Formula & Symmetry & System & experiment & Method & Remark & Result \\
\hline
Cu$_2$MgSnS$_4$ & I-4 & under biaxial strain of +2% in the (001) plane & - & PBE & - & lattice constant a 5.620 Å; lattice constant c 10.87 Å; density 3.855 g/cm³; mean distance to the nearest neighbour 2.370 Å; shortest distance from Mg to its first shell of neighbours 2.472 Å; longest distance from Mg to its first shell of neighbours 2.472 Å \\
Au$_2$Mg & I4/mmm & - & - & r2SCAN & - & density of states within about 0.2 eV of the Fermi level 0.297 states/eV per atom; mean Fermi velocity 11.53 10⁵ m/s \\
RuCo$_2$Si$_6$ & P-3m1 & - & - & rev-vdW-DF2 & - & formation energy -0.38 eV/atom \\
Bi$_2$RuAlO$_6$ & R-3 & - & - & MACE-MPA-0 (machine-learned potential) & - & shear modulus (Hill average) 46.91 GPa; Young's modulus (Hill average) 123.7 GPa; Poisson's ratio (Hill average) 0.318; longitudinal speed of sound in a polycrystal 4.460 km/s; transverse speed of sound in a polycrystal 2.304 km/s; elastic Debye temperature 334.9 K \\
TaNbCN & P3m1 & under biaxial strain of -2.4% in the (11-20) plane & - & PBEsol & - & volume 13.2 Å³/atom \\
Sn$_4$S$_4$Se$_3$Te & Pm & - & - & r²SCAN+rVV10 & - & formation energy -0.45 eV/atom \\
ordered Ge$_{0.3}$Si$_{0.7}$ & R3m & under biaxial strain of -1.6% in the (010) plane & - & Tersoff (force field) & - & volume 20.3 Å³/atom \\
LiNbNCl & P-6m2 & - & - & r²SCAN+D3(BJ) & - & density of states within about 0.2 eV of the Fermi level 0.503 states/eV per atom \\
ZnTe & P6222 & - & ZnTe (F-43m): band gap = 2.39 eV (2 K) & MS2 & - & theoretical band gap 0.78 eV \\
L10 TiGa & P4/mmm & - & - & r2SCAN & - & lattice constant a 2.799 Å; lattice constant c 3.941 Å; density 6.322 g/cm³; mean distance to the nearest neighbour 2.793 Å \\
Ni$_2$CoPd & P-6m2 & - & - & PBE & - & density 9.615 g/cm³; mean distance to the nearest neighbour 2.490 Å; lattice constant a 2.605 Å; lattice constant c 8.310 Å; mean distance from the Ni site to its 12 nearest neighbours 2.585 Å \\
Sn$_2$ZrTiO$_6$ & P4mm & - & - & SCAN & - & mean electron effective mass 0.35 m_e \\
BaSrTi$_2$O$_6$ & P4/mmm & - & - & PBEsol & - & volume 12.2 Å³/atom \\
Pb$_2$SnO$_4$ & P4$_2$/mbc & - & - & PBEsol0 & - & theoretical band gap 3.80 eV \\
Ge3Si2C & Imm2 & -1.5% uniaxial strain along [001] & - & LDA & - & density of states within about 0.2 eV of the Fermi level 0.063 states/eV per atom; energy relative to the unstrained cell 1.547 meV/atom; uniaxial stress, positive in tension -1.930 GPa \\
SrBaZr$_2$O$_6$ & P4/mmm & - & - & r2SCAN & - & volume 14.6 Å³/atom \\
InGaAlN$_3$ & Cm & +2.25% shear deformation between [001] and [010] & - & PBE & - & theoretical smallest direct gap 0.948 eV \\
ordered Hf$_{0.5}$Zr$_{0.5}$Se$_2$ & P-4m2 & - & - & LDA & - & volume 22.6 Å³/atom \\
Ga$_3$AlAs$_2$Bi$_2$ & P3m1 & - & - & PET-MAD-S 1.6 (machine-learned potential) & - & elastic constant C44 25.93 GPa; Poisson's ratio (Hill average) 0.256; longitudinal speed of sound in a polycrystal 3.896 km/s; transverse speed of sound in a polycrystal 2.231 km/s; elastic Debye temperature 245.0 K \\
B$_4$P$_3$N & P-43m & - & - & HSE06@PBE & - & theoretical band gap 1.40 eV \\
MoAg & Cmmm & - & - & PBEsol & - & bulk modulus 196 GPa \\
Nb$_5$C$_2$N$_3$ & R-3m & pressurized to 2 GPa & - & PBEsol & - & lattice constant a 3.106 Å; lattice constant c 38.29 Å; density 8.261 g/cm³; mean distance to the nearest neighbour 2.184 Å; shortest distance from C to its first shell of neighbours 2.168 Å; longest distance from C to its first shell of neighbours 2.171 Å \\
2H-GaCuO$_2$ & P6$_3$/mmc & - & - & PBE & - & static dielectric constant 10.6 \\
KRbCo$_2$O$_3$ & R-3m & - & - & vdW-DF-C09 & not the ground state & net magnetic moment 0.36 μB/atom \\